Al₁₄Zn₃Ta₂Ge [No. 11] by r2SCAN meta-GGA => bulk modulus B 107 GPa
Au₃PdH [No. 129] by r2SCAN meta-GGA => root-mean-square Fermi speed ⟨v_F²⟩^(1/2) 10.89 10⁵ m/s, plasma frequency for light polarized along a 7.14 eV, b-axis plasma energy ħω_p 7.14 eV, plasma frequency along the c axis 6.79 eV
Ge₃Te₄ [No. 166] by r2SCAN meta-GGA => magnetic moment per atom 0.00 μ_B/atom
Bi₂CaK₂ [No. 127] by r2SCAN+rVV10 => volume per atom 38.6 Å³ per atom
Ba11AlSb3As6 [Iba2], temperature: 300 by Boltzmann equation in PET-MAD, on a structure that the potential relaxed and DFT didn't => average lattice thermal conductivity at room temperature from the Boltzmann transport equation with a machine-learned potential 0.30 W/m·K, lattice thermal conductivity (LTC) along the highest-LTC direction, MLFF-based BTE, 300 K 0.32 W/m·K, κ_L along the lowest-κ direction at room temperature (MLIP, BTE) 0.27 W/m·K, lattice thermal conductivity anisotropy ratio κ_max/κ_min at room temperature (BTE, machine-learned potential) 1.15, average lattice thermal conductivity without isotope scattering at room temperature from the Boltzmann transport equation with a machine-learned interatomic potential 0.30 W/m·K, average phonon linewidth-to-frequency ratio at room temperature from the Boltzmann transport equation with a machine-learned interatomic potential 6.39 %
Al₂ScC₂ [No. 164], spin-orbit: if heavy by r2SCAN meta-GGA => phonon-limited resistivity at room temperature along the most conductive direction (r2SCAN, with any spin-orbit correction) 13.29 micro-ohm cm, ratio of worst-direction to best-direction resistivity in r2SCAN, after any SOC correction 17.66, ρ_ph(77 K) from Ziman's formula (r2SCAN, with any SOC correction) 1.64 micro-ohm cm, temperature coefficient of the phonon-limited resistivity at room temperature (r2SCAN, with any spin-orbit correction) 0.431 % per K, Drude relaxation time at room temperature (r2SCAN, with any spin-orbit correction) 11.0 fs, Drude plasma frequency calculated with r2SCAN 4.79 eV
Ni₆FeMn [No. 123] by r2SCAN meta-GGA => bulk modulus B 201 GPa
InRh₃Ca₂ [No. 194], spin-orbit: if heavy by isotropic Eliashberg theory in r2SCAN => T_c (iso. Eliashberg, r2SCAN, incl. any SOC correction) 0.2 K
PbSr₃Te₄ [No. 166] by r2SCAN+rVV10 => magnetic moment per atom 0.00 μ_B/atom
Mn₇KO₁₂ [No. 204] by r2SCAN meta-GGA => density 5.18 g/cm³, energy relative to the most stable decomposition products 35 meV per atom, cohesive energy E_c 4.93 eV atom⁻¹, DOS at the Fermi level 0.20 per eV per atom
InScCuS₄ [No. 74] by r2SCAN+rVV10 => formation energy per atom -1.07 eV atom⁻¹
Ca2FeH6 [Fm-3m] by r2SCAN meta-GGA => magnetic moment per atom 0.00 μ_B/atom
CrVO4 [P2/c] by r2SCAN+U => largest atomic magnetic moment 2.34 μB, magnetization 0.00 T, E(lowest non-FM order) − E(FM) -3.5 meV per magnetic atom [experiment: CrVO4 (Cmcm): ordered moment = 2.1 μB (for Cr, 4.2 K)]
BaSe₂ [No. 152] by r2SCAN+rVV10 => density 4.86 g/cm³, energy relative to the most stable decomposition products 64 meV per atom, cohesive energy E_c 4.12 eV atom⁻¹ [experiment: BaSe2 (ThC2 type, C2/c): density = 4.94 g/cm³ (X-ray diffraction)]
RhReTa₂ [No. 225], gap: HSE06 by Meep, on r2SCAN => mask ΔBF between two pitches 6.9 nm, dense-line contrast of the mask 91.9 %
Ga₃Ba₃N₅ [No. 2] by HSE06 hybrid DFT => magnetic moment per atom 0.00 μ_B/atom
NaGeSi₅ [No. 62] by r2SCAN meta-GGA => bulk modulus B 78 GPa
Mg2ZnSbAs [P3m1], temperature: 300, bands: hse06, carriers: electrons, doping: 19 by phonons at Γ and the response to a field (r2SCAN) => ε_static as supplied to AMSET 27.7, effective energy of the polar optical phonons 27 meV
Na2BeSe2 [P-4m2] by r2SCAN meta-GGA => volume per atom 19.7 Å³ per atom
Ba₃GeO₄ [No. 31] by the Bethe-Salpeter equation (on r2SCAN's bands) => BSE-calculated electron–hole binding energy of the lowest-lying spin-singlet exciton 0.608 eV, exciton singlet–triplet splitting 770.2 meV, oscillator strength f of the lowest-energy bright exciton, maximized over light polarization 9.4 per nm³, total oscillator strength density of the lowest-lying bright exciton 3.14 per nm³, E(first non-dark singlet) − E(S_1) 0.000 meV, energy of the first bright exciton relative to the lowest singlet exciton 0.000 meV
BiLiS₂ [No. 62] by r2SCAN meta-GGA => electronic dielectric constant 6.70, frequency of the lowest Γ-point optical mode 15 cm⁻¹, highest optical phonon frequency for q → 0 including the nonanalytic term 426 cm⁻¹, mean infrared-active phonon frequency 108 cm⁻¹
Na14Cu7Ti5Sn2O28 [P2/m] by HSE06, on the structure from r2SCAN+U, of the electrons alone, at long wavelengths => birefringence Δn 0.393, index of refraction 1.963
SnPbS₂ [No. 11], temperature: 300 by r2SCAN+rVV10 => c-axis phonon thermal conductivity κ_ph at room temperature (Boltzmann transport equation, r²SCAN meta-GGA) 1.75 W/m·K [experiment: SnPbS2 (alloy, Pnma): thermal conductivity = 0.4 W/(m K) (95% dense, 295 K, laser flash)]
NbNOF₆ [No. 146] by r2SCAN+rVV10 => volume per atom 13.3 Å³ per atom